DFT results

- NbTaS3Se (space group P3m1): LDA (remark: doubtful) electronic density of states near the Fermi level (within about 0.4 eV) 0.661 states/eV per atom
- Ni5Co4Fe3 (space group Pmmm), Ga substituting for Ni (Ga_Ni) (site 3 of 3), 20% Ga doping: r2SCAN electronic density of states near the Fermi level (within about 0.4 eV) 0.663 states/eV per atom, spin polarization near the Fermi level -58.98 %, total magnetization of the cell 18.04 μB, max. atomic spin moment ms 3.027 μB
- fcc copper, neutral native Cu interstitial (Cu_i), 27 atoms/cell: PBE electronic density of states near the Fermi level (within about 0.4 eV) 0.314 states/eV per atom
- cesium superoxide (space group I4/mmm), S substituting for O (S_O), -2% biaxial strain in the (001) plane, 1/16 doping: PBEsol electronic density of states near the Fermi level (within about 0.4 eV) 1.121 states/eV per atom
- WNbS4 (space group P-6m2): r2SCAN electronic density of states near the Fermi level (within about 0.4 eV) 0.348 states/eV per atom
- Sn5Na (space group P-42_1m), W substituting for Na (W_Na), 1 of 4 replaced: LDA electronic density of states near the Fermi level (within about 0.4 eV) 0.400 states/eV per atom
- magnesium diboride (space group Cmmm): LDA electronic density of states near the Fermi level (within about 0.4 eV) 0.228 states/eV per atom
- AgO (space group P42/mmc), neutral H interstitial, 32-atom cell: PBE electronic density of states near the Fermi level (within about 0.4 eV) 0.460 states/eV per atom
- W3TiSi2C6 (space group P31m): PBEsol electronic density of states near the Fermi level (within about 0.4 eV) 0.433 states/eV per atom
- hcp aluminum (space group P6_3/mmc), neutral N interstitial (N_i), 36 atoms/cell: PBE electronic density of states near the Fermi level (within about 0.4 eV) 0.401 states/eV per atom
- InGaPSb (space group P3m1), Si substituting for P, under +2% of biaxial strain in the (0001) plane (on the ordered crystal's own axes), 25% Si: LDA electronic density of states near the Fermi level (within about 0.4 eV) 0.210 states/eV per atom
- A15 RhNb3, neutral vacancy on the Rh sublattice (V_Rh), 32 atoms/cell: PBEsol electronic density of states near the Fermi level (within about 0.4 eV) 0.992 states/eV per atom
- PtSSe (space group P3m1), N substituting for S (site 4 of 4), 25% N: PBE electronic density of states near the Fermi level (within about 0.4 eV) 0.258 states/eV per atom
- bcc iron: PBE electronic density of states near the Fermi level (within about 0.4 eV) 0.927 states/eV per atom, spin polarization near the Fermi level 33.92 %, max. atomic spin moment ms 2.198 μB [measured: ordered moment 2.2 μB (for Fe, polarized neutron diffraction)]
- Si3C (space group P3m1), neutral O interstitial (O_i), 36 atoms/cell: GFN1-xTB (tight binding) electronic density of states near the Fermi level (within about 0.4 eV) 0.112 states/eV per atom
- VOCl (space group Pmmn), Co substituting for V, 25% Co: rev-vdW-DF2 electronic density of states near the Fermi level (within about 0.4 eV) 0.645 states/eV per atom, spin polarization near the Fermi level 55.48 %, total magnetization of the cell 7.618 μB, max. atomic spin moment ms 2.348 μB
- MoTaS2Se2 (space group P3m1): vdW-DF-cx (remark: doubtful) electronic density of states near the Fermi level (within about 0.4 eV) 0.355 states/eV per atom
- cubic double perovskite OsNaBa2O6, Cs substituting for Ba (Cs_Ba), 1 of 8 replaced: vdW-DF-C09 (remark: doubtful) electronic density of states near the Fermi level (within about 0.4 eV) 0.335 states/eV per atom, total magnetization of the cell 0.000 μB
- 2H-BaCoO3 (space group P63/mmc): PBEsol electronic density of states near the Fermi level (within about 0.4 eV) 0.448 states/eV per atom, spin polarization near the Fermi level -70.95 %, max. atomic spin moment ms 0.773 μB [measured: ordered moment 0.53 μB (hexagonal, chains of face-sharing CoO6 octahedra, for Co, neutron powder diffraction)]
- hcp zinc (space group P6_3/mmc): PBEsol electronic density of states near the Fermi level (within about 0.4 eV) 0.184 states/eV per atom
- MnSc2S3 (space group Immm): LDA (remark: not the ground state) electronic density of states near the Fermi level (within about 0.4 eV) 0.546 states/eV per atom, spin polarization near the Fermi level -21.54 %, max. atomic spin moment ms 3.766 μB
- gadolinium dodecaboride (space group Fm-3m): PBEsol electronic density of states near the Fermi level (within about 0.4 eV) 0.087 states/eV per atom, spin polarization near the Fermi level -18.04 %, max. atomic spin moment ms 6.716 μB
- ordered CdTe0.5S0.5 (space group P4/mmm): r2SCAN electronic density of states near the Fermi level (within about 0.4 eV) 0.153 states/eV per atom, energy of mixing ΔE_mix (reference states: CdTe and CdS, both in space group Fm-3m) 98.30 meV/atom
- ordered Hf0.5Zr0.5Mo2 (space group F-43m), neutral vacancy on the Zr sublattice (V_Zr), 24 atoms/cell: revPBE electronic density of states near the Fermi level (within about 0.4 eV) 0.788 states/eV per atom